Calculated properties

Q: What does HSE give for Ge1 Li2 S4 Sr1 (space group I-42m)?
A: The theoretical lowest direct bandgap is 3.24 eV, the bandgap calculated with spin–orbit coupling (SOC) is 3.24 eV, the mass per unit volume is 2.99 g cm⁻³ and the formation energy with respect to competing phases is -30 meV per atom.
In the lab, it shows a band gap of 3.75 eV (tetragonal), a band gap of 3.75 eV (powder, optical absorption edge) and a density of 3.027 g/cm³ (tetragonal, X-ray density).

Task: estimate the r²SCAN result for Al2 C1 N2 Ti5 (space group R-3m).
Answer: mass per unit volume 4.38 g cm⁻³, formation energy with respect to competing phases 22 meV per atom, cohesion energy 5.99 eV atom⁻¹ and N(E$_F$) 0.42 per eV per atom

Task: estimate the derived from HSE06, and from the study of self-trapping (r²SCAN, with the carrier's self-interaction removed), with any spin-orbit correction result for ordered BaZr$_{0.5}$Ti$_{0.5}$O$_3$ (space group Fm-3m).
Answer: theoretical bandgap with any SOC correction, minus the depth of the hole polaron level 2.71 eV

Task: estimate the r²SCAN result for Ca6 O8 Sn1(111) surface (space group Fm-3m).
Answer: specific surface energy 1.6 J/m²

Task: estimate the GGA-PBEsol result for C1 N1 Zr2 (space group R-3m).
Answer: mass per unit volume 7.05 g cm⁻³, formation energy with respect to competing phases 8 meV per atom and N(E$_F$) 0.25 per eV per atom

Task: estimate the r²SCAN result for N1 Si3 Ta5(10-11) surface (space group P6$_3$/mcm).
Answer: specific surface energy 2.3 J/m²

Task: estimate the HSE result for Br5 K2 N1 O1 Ru1 (space group Pnma).
Answer: theoretical lowest direct bandgap 3.11 eV

Q: What does TASK give for Al2 Ge1 Mg1 N4 (space group I-42m)?
A: The theoretical VBM–CBM gap is 4.8 eV.

Q: What does r²SCAN give for Hg$_2$Nb$_2$O$_7$ pyrochlore?
A: The total magnetic moment per atom is 0.0 μ_B/atom.

Task: estimate the r²SCAN result for Fe6 Ge6 Nb1 (space group P6/mmm).
Answer: mass per unit volume 8.11 g cm⁻³, formation energy with respect to competing phases 11 meV per atom, cohesion energy 4.55 eV atom⁻¹ and N(E$_F$) 0.49 per eV per atom

Q: What does r²SCAN+rVV10 give for In1 Pd2 Sr1 (space group Pnma)?
A: The heat of formation is -0.6 eV atom⁻¹.

Q: What does derived from HSE06, and from the study of doping limits (r²SCAN, against HSE06's band edges) give for GaAl2N3 (space group Cm)?
A: The separation of the n-type and p-type Fermi-level pinning energies is 4.42 eV.

Q: What does the study of a defect (r²SCAN, against HSE06's band edges) give for a chlorine interstitial in delta-tungsten trioxide?
A: The formation energy of the defect with the Fermi level at mid-gap, under growth conditions that favour it is 2.71 eV and the midgap interstitial formation energy E$_{form}$ relative to the elemental phase is 1.51 eV.

Q: What does r²SCAN give for Nb1 Pt8(110) surface (space group I4/mmm)?
A: The electron work function is 5.4 eV.

Task: estimate the r²SCAN+rVV10 result for Cu2 In1 Sr2 (space group R-3m) (remark: the magnetic order is undecided).
Answer: max. atomic moment 0.01 Bohr magnetons, net magnetization 0.02 T and abs(P(E$_F$)) 16 %

Q: What does r²SCANh give for Ge8 Mg15 N32 Si8 Sn1 (space group P1)?
A: The heat of formation is -0.9 eV atom⁻¹.